DFT results

crystal	space group	system	functional	remark	result	experiment
chalcopyrite ZnSiP2	I-42d	-1.6% biaxial strain in the (001) plane	DFT (LDA)	-	computed band gap 1.31 eV	ZnSiP2 (chalcopyrite, I-42d): band gap = 2.13 eV (300 K, pseudodirect, undoped)
CuGa2PSe2	I-4m2	-	DFT-HSE06	-	computed direct band gap 1.328 eV; 50th-percentile optical transition energy 5.534 eV	-
Nb3RuMo4	P4/mmm	-	rSCAN	-	computed band gap 0.00 eV	-
CoNi₂PtSi₄	Pm, no. 6	+2% uniaxial strain parallel to [100]	BLYP	-	electronic DOS in a window of about ±0.2 eV centered on the Fermi energy 0.269 states/eV per atom	-
double perovskite tricalcium tungstate	-	+1.2% uniaxial strain parallel to [100]	CHGNet 0.3.0 (machine-learned potential)	-	cell volume per atom 13.4 Å³/atom	unstrained Ca3WO6 (P21/c): volume = 12.91 Å³/atom (diffraction)
Ba6SnO8	Fm-3m	-3% biaxial strain in the (001) plane	DFT-r2SCAN	doubtful: two programs disagree under PBEsol	energy relative to the unstrained structure 20.12 meV/atom	-
AsF₅Fr₂O	I4mm, no. 107	P = 3 GPa	r²SCAN+D3(BJ)	-	CBM effective mass 0.68 m₀	-
cadmium orthogermanate	I4/mmm, no. 139	-	vdW-DF-C09	-	lowest zone-centre optic mode frequency (negative when imaginary) -116.0 1/cm	-
Pd2BiTe	P-6m2	-	DFT-r2SCAN	-	cell volume per atom 22.2 Å³/atom	-
HfTi2Cr2N5	R3m	R3m order with 20% unlike pairs	DFT-PBEsol	-	mass per unit volume 7.898 g cm⁻³; avg. NN distance rNN 2.090 Å	-
Fe₄GaGeNi₂	P4̄m2, no. 115	-	MACE-MPA-0 (machine-learned potential)	-	c44 109.2 GPa; Poisson's ratio (Voigt–Reuss–Hill average) 0.382; speed of sound (longitudinal, polycrystalline) 5.277 km/s; polycrystalline transverse sound velocity 2.308 km/s; elastic Debye temperature θD 338.1 K	-
Co₃CuIn₄	P3m1, no. 156	-	HISS	-	computed band gap 0.00 eV	-
Co2AgAl	P4/mmm	-	DFT-PBEsol	-	net spin moment 0.52 μB/atom	-
TaNbCo2Ag4	P-4m2	-	DFT-r2SCAN	-	mass per unit volume 11.21 g cm⁻³; avg. NN distance rNN 2.752 Å; unit cell dimension a 4.004 Å; unit-cell parameter c 7.604 Å; mean bond length between the Ag site and its 12 nearest neighbours 2.784 Å	-
In₆NSb₅	Pmm2, no. 25	-	PET-OMAD-S (machine-learned potential)	without LO-TO splitting	highest phonon wavenumber at q = 0 (without LO–TO splitting) 484 1/cm	-
Mn₈VW₃	P3m1, no. 156	(0001) plane strained biaxially by +2.4%, remaining dimensions unchanged	DFT-r2SCAN	-	electronic DOS in a window of about ±0.4 eV centered on the Fermi energy 1.355 states/eV per atom; ⟨σ∥⟩ (tension positive) 15.09 GPa	-